## Ge1 N4 Si1 Sn1 (space group Pm), (100)-plane biaxial strain: -2.4%
PBEsol results
average volume per atom: 13 A^3/atom

## Pb2TiMnO6 (space group P4/mmm)
PBEsol results
remark: doubtful: it includes the strain energy of another functional's geometry
formation energy per atom: -1.9 eV per atom

## O2 Te1 (space group P4$_3$2$_1$2)
PBE results
Voigt–Reuss–Hill shear modulus: 29.37 GPa
VRH Young's modulus: 71.36 GPa
elastic modulus C$_{11}$: 53.93 GPa
elastic modulus C$_{12}$: 39.92 GPa
elastic modulus C$_{13}$: 18.93 GPa
elastic modulus C$_{33}$: 119.5 GPa
expt.: shear modulus 20.42 GPa (tetragonal, 293 K, Hill average from single-crystal constants, ultrasonic pulse), Young's modulus 45 GPa, C11 53.2 GPa, C12 51.6 GPa (paratellurite, single crystal, 293 K), C13 21.2 GPa (paratellurite, 298 K), C33 108.5 GPa (paratellurite, 298 K)

## ZnCo3C (space group Pm-3m), no spin
AM05 results
remark: doubtful: it includes the strain energy of another functional's geometry
energy difference ΔE relative to the calculation started from ferromagnetic (FM) order: 2.09 meV per Co atom

## β-tridymite SiO2 (space group P63/mmc)
HSE06@PBE results
calculated band gap: 7.1 eV
expt.: SiO2 (amorphous, fused silica): band gap 9.0 eV (298 K)

## F1 Na2 Sc1 Te2 (space group Cmmm)
r2SCAN results
remark: doubtful: it includes the strain energy of another functional's geometry
formation energy per atom: -1.7 eV per atom

## Ni1 Se1 (space group P6$_3$mc)
PBEsol results
average volume per atom: 18 A^3/atom
expt.: Ni1 Se1 (P63/mmc): volume 15.55 Å³/atom (diffraction)

## MoPt2-type VNi$_2$, (100)-plane biaxial strain: -1%
MEAM (force field) results
remark: doubtful: it relaxed to a cell whose proportions differ from the given one's by over 8%
energy relative to the unstrained structure: 3.072 meV atom⁻¹
mean biaxial stress (tension positive): -4.069 GPa

## Al2 Nb1 Ti1 (space group P3m1)
PBE results
cell parameter a: 2.939 angstrom
cell length c: 27.52 angstrom
crystal density: 4.713 g/cm3
average nearest-neighbor distance: 2.832 angstrom

## ordered Hf$_{0.25}$Ti$_{0.75}$Si (space group Pm), ordering with Pm symmetry, 40% of pairs unlike
LDA results
calculated band gap: 0.0 eV

## TaWMo2P4 (space group Pmm2), +1.6% biaxial strain in the (001) plane
r2SCAN results
average volume per atom: 15 A^3/atom

## rhombohedral graphite (C), initial symmetry R$\bar{3}$m, configuration 1
optB88-vdW results
Voigt–Reuss–Hill shear modulus: 119.9 GPa
VRH Young's modulus: 290.6 GPa
relative energy E$_{rel}$ (reference: P63/mmc structure): -0.27 meV atom⁻¹
ν$_{VRH}$: 0.211
expt.: C (diamond, Fd-3m): shear modulus 530.6 GPa (300 K), Poisson's ratio 0.07 (298 K); C (sp3 amorphous carbon): Young's modulus 1182 GPa (bulk, synthesised at high pressure)